DFT results

SCAN run on zinc-blende CdS [F-43m] (remark: without LO-TO splitting) finished: highest optical phonon frequency at Γ = 220 cm^-1; vs measured: CdS (F-43m): highest zone-centre phonon 246 cm⁻¹ (film, 4.1 nm, 100 K, in situ resonant Raman)
DFT (PBE) run on Ge₃Si [#166], +0.5% biaxial strain parallel to (0001) (remark: without LO-TO splitting) finished: highest optical phonon frequency at Γ = 449 cm^-1
DFT (PBEsol) run on SnZrBa₂O₆ [#123], +2.4% biaxial strain parallel to (001) (remark: without LO-TO splitting) finished: highest optical phonon frequency at Γ = 743 cm^-1
DFT (PBEsol) run on AlGaSb₂ [#160], +1% biaxial strain parallel to (0001) (remark: without LO-TO splitting) finished: highest optical phonon frequency at Γ = 314 cm^-1
SevenNet-l3i5 (machine-learned potential) run on NiIrGe [P4/nmm] (remark: without LO-TO splitting) finished: highest optical phonon frequency at Γ = 316 cm^-1
DFT (PBE) run on rhombohedral antimony [#166], -1.5% axial strain in the [11̄00] direction (remark: without LO-TO splitting) finished: highest optical phonon frequency at Γ = 147 cm^-1; vs measured: unstrained Sb (A7 (Sb-I), R-3m): highest zone-centre phonon 149.8 cm⁻¹ (300 K, Raman spectroscopy)
MACE-MPA-0 (machine-learned potential) run on Ag₂S (silver sulphide) [#63], -1.5% biaxial strain parallel to (001) (remark: doubtful: it relaxed to a cell whose proportions differ from the given one's by over 8%; without LO-TO splitting) finished: highest optical phonon frequency at Γ = 317 cm^-1
DFT (PBEsol) run on BiTaSe4 [Cmmm] (remark: without LO-TO splitting) finished: highest optical phonon frequency at Γ = 233 cm^-1
DFT-LDA run on ZnMgO₂ [#156], +3% equibiaxial strain in (112̄0), other strain components zero (remark: without LO-TO splitting) finished: highest optical phonon frequency at Γ = 523 cm^-1
PET-MAD-S 1.6+D3(BJ) (machine-learned potential) run on high quartz (silica) (remark: without LO-TO splitting) finished: highest optical phonon frequency at Γ = 1159 cm^-1; vs measured: SiO2 (P42/mnm): highest zone-centre phonon 966.2 cm⁻¹ (Raman)
DFT (PBE) run on ZnO [F-43m], -0.5% biaxial strain in the (111) plane (remark: without LO-TO splitting) finished: highest optical phonon frequency at Γ = 365 cm^-1; vs measured: ZnO (P63mc): highest zone-centre phonon 552 cm⁻¹ (the silent B1 mode, at 10 K, by inelastic neutron scattering, on a single crystal)
GFN1-xTB (tight binding) run on AlGa₃As₄ [#115], +2% biaxial strain parallel to (001) (remark: without LO-TO splitting) finished: highest optical phonon frequency at Γ = 321 cm^-1
PET-OMat-S (machine-learned potential) run on half-Heusler BiCoZr (remark: without LO-TO splitting) finished: highest optical phonon frequency at Γ = 211 cm^-1
DFT (PBE) run on ScNbO₄ (scandium niobate) [#65], -0.75% axial strain in the [100] direction (remark: without LO-TO splitting) finished: highest optical phonon frequency at Γ = 783 cm^-1
DFT-LDA run on ZrSSe, 2D sheet (remark: without LO-TO splitting) finished: highest optical phonon frequency at Γ = 324 cm^-1
DFT-LDA run on rocksalt scandium antimonide [#225] (remark: without LO-TO splitting) finished: highest optical phonon frequency at Γ = 228 cm^-1
DFT (PBEsol) run on rocksalt magnesium sulfide, -1.5% axial strain in the [001] direction (remark: without LO-TO splitting) finished: highest optical phonon frequency at Γ = 281 cm^-1; vs measured: unstrained MgS (Fm-3m): highest zone-centre phonon 240 cm⁻¹ (infrared spectroscopy)
DFT (PBE) run on Ta₂CN [#187], +1.2% axial strain in the [0001] direction (remark: without LO-TO splitting) finished: highest optical phonon frequency at Γ = 647 cm^-1
PET-MAD-S 1.6 (machine-learned potential) run on BiIrS [#31] (remark: without LO-TO splitting) finished: highest optical phonon frequency at Γ = 329 cm^-1; vs measured: BiIrS (P213): highest zone-centre phonon 328.8 cm⁻¹ (single crystal, 295 K, Raman)
MACE-MPA-0 (machine-learned potential) run on Hf2MnNi [P4/mmm] (remark: without LO-TO splitting) finished: highest optical phonon frequency at Γ = 201 cm^-1
DFT (PBE) run on LaB₆ (lanthanum hexaboride) [#221] (remark: without LO-TO splitting) finished: highest optical phonon frequency at Γ = 1254 cm^-1; vs measured: highest zone-centre phonon 1256 cm⁻¹ (single crystal, A1g mode, highest of the Raman-active modes, Raman scattering)
MACE-MPA-0 (machine-learned potential) run on MoVTaO₈ [#8] (remark: without LO-TO splitting) finished: highest optical phonon frequency at Γ = 899 cm^-1
PBE+D3(BJ) run on InSbCl₃I₃ [#143] (remark: without LO-TO splitting) finished: highest optical phonon frequency at Γ = 235 cm^-1
DFT (r2SCAN) run on Heusler Rh₂MnGe [#225] (remark: without LO-TO splitting) finished: highest optical phonon frequency at Γ = 248 cm^-1
MACE-MPA-0 (machine-learned potential) run on Mn₃V₃Si₂ [#6] (remark: without LO-TO splitting) finished: highest optical phonon frequency at Γ = 340 cm^-1
DFT (PBE) run on InSc₃N₄ [#12] (remark: without LO-TO splitting) finished: highest optical phonon frequency at Γ = 596 cm^-1
DFT (PBEsol) run on Pd₂BaSb₂ [#123], +2% biaxial strain parallel to (001) (remark: without LO-TO splitting) finished: highest optical phonon frequency at Γ = 180 cm^-1
DFT (PBEsol) run on PtCsRbI₆ [#216] (remark: without LO-TO splitting) finished: highest optical phonon frequency at Γ = 183 cm^-1
DFT (PBE) run on Cs₂TiCl₆ (cesium hexachlorotitanate) [#225] (remark: without LO-TO splitting) finished: highest optical phonon frequency at Γ = 314 cm^-1
DFT (r2SCAN) run on β-mercury sulfide (remark: without LO-TO splitting) finished: highest optical phonon frequency at Γ = 161 cm^-1; vs measured: HgS (F-43m): highest zone-centre phonon 177 cm⁻¹ (film, optical spectra)
PBE+D3(BJ) run on tetradymite-type Sb₂SeTe₂, +0.75% shear deformation between [112̄0] and [0001] (remark: without LO-TO splitting) finished: highest optical phonon frequency at Γ = 180 cm^-1; vs measured: unstrained Sb2SeTe2 (rhombohedral tetradymite-type, R-3m): highest zone-centre phonon 168 cm⁻¹ (300 K, polarised micro-Raman)
PET-OMat-S (machine-learned potential) run on NiCu2Hg [P4/mmm] (remark: without LO-TO splitting) finished: highest optical phonon frequency at Γ = 211 cm^-1